DFT (r2SCAN) predicts that VScO<sub>4</sub> (#3) (spin polarization neglected) has a mean atomic volume of 10.7 Å^3/atom. Experiment gives VScO4 (I41/amd) a volume of 11.79 Å³/atom (296 K, diffraction).
DFT (r2SCAN) gives TaNb2W2 (Cmcm) an incompressibility of 230 GPa.
DFT (r2SCAN) gives the (103) surface of LuAg2 (I4/mmm) a work function φ of 3.84 eV.
hybrid DFT (HSE06) gives CoBa<sub>2</sub>O<sub>4</sub> (#62) a ΔE<sub>f</sub> of -2.12 eV atom⁻¹.
DFT (r2SCAN) gives the V<sub>N</sub>[0] defect in ordered Hf<sub>1.5</sub>Zr<sub>0.5</sub>N (#194) (N-rich conditions) a defect formation enthalpy ΔH<sub>f</sub> of 3.82 eV.
r²SCAN+rVV10 gives Ga<sub>2</sub>AgPSe<sub>2</sub>(0 0 1) (#119) a γ<sub>surf</sub> of 0.51 J m-2.
DFT (r2SCAN) gives Cu<sub>3</sub>TlSe<sub>3</sub>(11-23) (#148) a work function φ of 4.96 eV.
r²SCAN+rVV10 gives thiogallate-type Al<sub>2</sub>CdSe<sub>4</sub> a G-modulus of 21 GPa and an E of 55 GPa.
DFT (r2SCAN) predicts that CuAu-ordered In<sub>0.5</sub>Al<sub>0.5</sub>As (#115) has a G-modulus of 36 GPa and an E of 91 GPa.
an optimally tuned hybrid gives Ti<sub>3</sub>CaO<sub>7</sub> (#62) a calculated E<sub>gap</sub> of 5.86 eV.
r²SCAN+rVV10 gives HgLi<sub>2</sub>SiSe<sub>4</sub> (#121) a net magnetic moment μ of 0.00 μB/atom.
r²SCAN+rVV10 predicts that ScSiTe<sub>3</sub> (#11) has an incompressibility of 30 GPa.
DFT (r2SCAN) predicts that MoTi<sub>2</sub>C<sub>2</sub>(1 0 1) (#12) has a work function φ of 4.22 eV.
DFT (r2SCAN) predicts that Zr<sub>5</sub>CN<sub>4</sub> (#166) has an elongation of the Wulff polyhedron of 1, a flatness of the equilibrium crystal habit of 1.01, a Wulff-averaged surface energy of 1.619 J m-2, a 5 nm particle formation energy of -1.587 eV atom⁻¹ and a degree of sphericity of the equilibrium crystal habit of 0.81.
DFT (r2SCAN) gives mayenite electride (Al<sub>7</sub>Ca<sub>6</sub>O<sub>16</sub>) a density ρ of 2.64 g cm⁻³, a ΔE vs. competing phases of 0 meV per atom, a cohesive energy per atom of 6.14 eV atom⁻¹ and a density of states at the Fermi level of 0.07 per eV per atom.
r²SCAN, against HSE06's band edges gives the H<sub>i</sub> defect in TiNaCsO<sub>3</sub> (#63) a depth of the donor charge transition level from the CBM of 1.14 eV, a depth ΔE of the deepest defect level from the closer of E<sub>c</sub> and E<sub>v</sub> of 1.14 eV, an acceptor level position above E<sub>v</sub> of 4.03 eV and a ΔE<sub>form</sub>(H_i, q = +1, E<sub>F</sub> = E<sub>VBM</sub>) for a H<sub>2</sub> gas reservoir of -1.63 eV.
r²SCAN+U+rVV10 gives MnGe<sub>2</sub>I<sub>6</sub> (#162) a net magnetic moment μ of 0.00 μB/atom.
r²SCAN+rVV10 gives Al<sub>7</sub>MgBa<sub>2</sub>(1 0 1) (#115) a γ<sub>surf</sub> of 1.01 J m-2.
DFT (r2SCAN) predicts that WY<sub>6</sub>O<sub>12</sub> (#148) has a static permittivity ε<sub>s</sub> in the screened Coulomb potential of a point charge of 22.1.
RPBE predicts that CuPd<sub>5</sub>Mg<sub>2</sub>(2 0 1) (#55) (remark: on (201), next to Mg and Pd) has a RPBE energy of H<sub>2</sub> fragments coadsorbed on neighboring sites of -0.50 eV.
DFT (r2SCAN) gives In<sub>21</sub>Pd<sub>10</sub>Ho<sub>4</sub> (#12) a ΔE<sub>f</sub> of -0.60 eV atom⁻¹.
DFT (r2SCAN) gives Rh<sub>7</sub>Te<sub>10</sub> (#2) a net magnetic moment μ of 0.00 μB/atom.
r²SCAN+rVV10 predicts that Pb<sub>2</sub>GeTe<sub>3</sub> (#156) has a ΔE<sub>f</sub> of -0.31 eV atom⁻¹.
DFT (r2SCAN) predicts that Ta<sub>3</sub>Ti (#225) has a mean atomic volume of 17.9 Å^3/atom.